Compound  Space group  System  measured  Functional  Formation energy from the elements [eV/atom]
La₂Co₂Al  C2/c  -  -  r2SCAN  -0.13
PbZn11S12  C2  -  -  r2SCAN+rVV10  -0.92
Rb₂CoTe₃O₁₂  R3̄m  -  -  r2SCAN+U  -1.33
Fe₃Rh₂Ga  Immm  -  -  r2SCAN  -0.35
LiGa₂PN₄  I4̄  -  -  HSE06  -0.66
Ba₂Ti₃O₈  Pba2  treated as non-magnetic  -  r2SCAN+U  -3.30
Mn₂CrSbO₆  R3  -  -  r2SCAN+U  -2.03
Sr₄GeO₃  Cmcm  -  -  r2SCAN  -2.34
Ni₇Pt₂₄Pb  Pm3̄m  -  -  r2SCAN  -0.07
Li₃Sr₂AgTe₄  P3̄m1  -  -  r2SCAN+rVV10  -1.35
Cr₂C₆SbTe₂  P6̄m2  -  -  SCAN  -0.09
Zr2GeSiSe2  Immm  -  -  r2SCAN  -1.09
Zr3Cd2B4  P-3m1  -  -  r2SCAN+rVV10  -0.75
AgInTe2  I-42d  -  formation enthalpy -115 kJ/mol (at 298 K, by electromotive force measurements)  r2SCAN  -0.38
Re3Pt4  P63/m  -  -  r2SCAN  -0.21
Al₂W₃N₆  P6₃/mcm  -  -  r2SCAN  -0.97
Sc2Ir3Bi  P4/nmm  -  -  r2SCAN  -0.57
BaRhPdInSn  P4/nmm  -  -  r2SCAN  -0.63
Sr₈Ca₇PdO₁₆  P1̄  -  -  r2SCAN0  -2.85
orthorhombic CuGeO₃  -  -  -  r2SCAN  -1.36
Gd₈MnTa₇O₃₂  C2  -  -  r2SCAN  -3.38
CoSc5Nb6O24  P-1  -  -  r2SCAN  -3.15
Li₅Hf₃N₆  P31m  -  -  r2SCAN  -1.28
Ba₂MgS₃  Pnma  -  -  HSEsol  -2.10